{"formula": "CuAl2-type Ta2Ni", "xc": "EAM (force field)", "remark": "without LO-TO splitting", "highest optical phonon frequency at Γ [cm⁻¹]": 301}
{"formula": "orthorhombic ZrRuAl2", "sg": "#63", "xc": "LDA (VWN)", "density of states within about 0.2 eV of the Fermi energy [states/eV per atom]": 0.887}
{"formula": "orthorhombic Ti2LiAl3", "sg": "#65", "xc": "PET-OMat-S (machine-learned potential)", "compression modulus [GPa]": 86}
{"formula": "monoclinic RbKPdBrCl3", "sg": "#6", "xc": "DFT-r2SCAN", "remark": "doubtful", "directionally averaged hole effective mass (harmonic mean) [m_e]": 3.730}
{"formula": "SeTe2", "sg": "P1", "case": "+1% biaxial strain in the (001) plane", "xc": "HSE06+D3", "calculated direct band gap [eV]": 1.310, "energy relative to the unstrained structure [meV/atom]": 0.811, "mean in-plane stress (negative in compression) [GPa]": 0.423}
{"formula": "rhombohedral Hg2Zn3S3Se2", "sg": "#160", "xc": "DFT-PBEsol", "atomic volume [Å³/atom]": 22.8}
{"formula": "trigonal Cs3FCl2", "sg": "#164", "xc": "rSCAN", "remark": "doubtful: it includes the strain energy of another functional's geometry", "formation energy per atom [eV/atom]": -2.38}
{"formula": "Zn3InAlS6", "sg": "R3m", "xc": "DFT (LDA)", "formation energy per atom [eV/atom]": -0.88}
{"formula": "tetragonal AgSc2AsSe2", "sg": "#119", "xc": "DFT-HSE06", "calculated band gap [eV]": 1.91}
{"formula": "In3NPAs", "sg": "P3m1", "case": "at 2 GPa", "xc": "HSEsol", "density of states within about 0.2 eV of the Fermi energy [states/eV per atom]": 0.079}
{"formula": "InP", "case": "+2% biaxial strain in the (110) plane", "xc": "LDA+SOC", "remark": "without LO-TO splitting", "highest optical phonon frequency at Γ [cm⁻¹]": 296, "lab value": "InP (F-43m): highest zone-centre phonon = 304 cm⁻¹ (at room temperature, by Raman scattering, on a single crystal)"}
{"formula": "monoclinic KBiO2", "sg": "#15", "xc": "WC", "remark": "doubtful: it includes the strain energy of another functional's geometry", "formation energy per atom [eV/atom]": -1.36}
{"formula": "cubic VRh3", "sg": "#221", "xc": "vdW-DF3-opt2", "atomic volume [Å³/atom]": 13.5, "lab value": "volume = 13.66 Å³/atom (diffraction)"}
{"formula": "AgFeS2", "sg": "I-4", "xc": "DFT (LDA)", "largest atomic spin magnetic moment [μB]": 3.144}
{"formula": "tetragonal AgTlI2", "sg": "#140", "xc": "DD-r2SCANH", "calculated direct band gap [eV]": 2.768}
{"formula": "tetragonal Sr2CaZn", "sg": "#99", "xc": "DFT-r2SCAN", "atomic volume [Å³/atom]": 38.8}